{"formula": "D022 NbAl3", "sg": "I4/mmm", "xc": "PET-OMAD-S (machine-learned potential)", "remark": "without LO-TO splitting", "highest Γ-point phonon frequency [1/cm]": 337}
{"formula": "MgCd2ZnS4", "sg": "Pm", "case": "+1.2% biaxial strain in the (001) plane", "xc": "DFT-PBEsol", "remark": "without LO-TO splitting", "highest Γ-point phonon frequency [1/cm]": 327}
{"formula": "matlockite-type CaFI", "sg": "P4/nmm", "xc": "DFT-PBEsol", "remark": "without LO-TO splitting", "highest Γ-point phonon frequency [1/cm]": 330}
{"formula": "Ag3Hg3Sn2", "sg": "Pmm2, No. 25", "xc": "PET-OMAD-S (machine-learned potential)", "remark": "without LO-TO splitting", "highest Γ-point phonon frequency [1/cm]": 142}
{"formula": "ordered AlP0.25As0.75", "sg": "R3m, No. 160", "case": "(0001) plane strained biaxially by -1.5%", "xc": "DFT-PBEsol", "remark": "without LO-TO splitting", "highest Γ-point phonon frequency [1/cm]": 438}
{"formula": "Mg3Al2N4", "sg": "C2/c, No. 15", "case": "(010) plane strained biaxially by -1.5%", "xc": "DFT-PBEsol", "remark": "without LO-TO splitting", "highest Γ-point phonon frequency [1/cm]": 802}
{"formula": "rutile TiO2", "case": "(001) plane strained biaxially by +2.25%", "experimental value": "unstrained TiO2 (rutile, P42/mnm): highest zone-centre phonon = 826 cm⁻¹ (Raman)", "xc": "DFT (r2SCAN)", "remark": "without LO-TO splitting", "highest Γ-point phonon frequency [1/cm]": 771}
{"formula": "TaC", "sg": "F-43m", "xc": "DFT-PBEsol", "remark": "without LO-TO splitting", "highest Γ-point phonon frequency [1/cm]": 641}